| formula | space group | system | functional | remark | result | experiment |
|---|---|---|---|---|---|---|
| monoclinic diboron trisulfide | P21/c | - | rVV10 | - | E_f -0.5 eV per atom | formation enthalpy = -0.523 eV/atom (monoclinic, 298 K) |
| rock-salt sodium bromide | - | - | vdW-DF-cx | - | zone-center TO phonon frequency 140 cm^-1 | zone-centre TO phonon = 134 cm⁻¹ (infrared reflectivity oscillator fit) |
| orthorhombic BaHgSe2 | Pmc21 | based on the r²SCAN-rVV10 crystal structure | B3LYP | - | computed band gap Eg 1.9 eV | band gap = 1.56 eV (optical diffuse reflectance spectroscopy) |
| wolframite indium tantalate | - | r2SCAN-optimized structure | DD-RSH-CAM with spin-orbit coupling | - | computed direct band gap 6.66 eV | - |
| monoclinic potassium wolframate (K2WO4) | C2/m | - | PBE0 | - | lattice parameter along the a axis 12.455 Å; cell parameter along the b axis 6.198 Å; cell parameter along the c axis 7.609 Å; β 116.23 degrees | a = 12.39, b = 6.105, c = 7.56 Å (crystal structure determination, on the paper's own axes) |
| Cs2ZnGe3S8 | P21/c | - | PBE0 | it relaxed far from the starting structure | lattice parameter along the a axis 7.337 Å; cell parameter along the b axis 17.067 Å; cell parameter along the c axis 15.757 Å; β 120.97 degrees | - |
| tetragonal Cu3SbSe4 | I-42m | - | r2SCAN+D4 | - | rigidity modulus μ of the isotropic aggregate 23.8 GPa; polycrystalline Young's modulus E 63.8 GPa; ν_iso 0.343; stiffness matrix element C11 88.1 GPa; stiffness matrix element C12 58.2 GPa; stiffness matrix element C13 57.9 GPa | shear modulus = 19 GPa (298 K), Young's modulus = 53 GPa (298 K), Poisson's ratio = 0.3 (polycrystal, 96.6% dense, 295 K, from measured sound velocities) |
| CsCl-type CsBr | Pm-3m | - | r2SCAN+rVV10, Reuss's bound at 300 K | - | compression modulus 15 GPa | bulk modulus = 15.8 GPa (single crystal, 286 K, from single-crystal elastic constants) |
| BaMn2Sb2 | I4/mmm | - | r2SCAN+rVV10 | - | energy of cohesion 3.69 eV per atom | - |
| Gd3Ga5O12 | Ia-3d | - | r²SCAN | - | rigidity modulus μ of the isotropic aggregate 86.6 GPa; ν_iso 0.287; stiffness matrix element C12 119 GPa; stiffness matrix element C13 119 GPa; stiffness matrix element C44 89.5 GPa; stiffness matrix element C66 89.5 GPa | shear modulus = 88.25 GPa (garnet, single crystal, 298 K, Hill average of single-crystal constants, adiabatic, ultrasonic pulse), Poisson's ratio = 0.28 (garnet, single crystal), C12 = 114.9 GPa (garnet, single crystal, 293 K), C44 = 90.3 GPa (garnet, single crystal, 293 K, sample labelled [110]) |
| lanthanum hafnium oxide pyrochlore | - | - | PBE0 | - | mean atomic volume 14 Å³ per atom | - |
| rock-salt CaSe | Fm-3m | - | DFT-LDA | - | lattice parameter along the a axis 5.792 Å | a = 5.91 Å (host lattice for dilute Eu2+ doping) |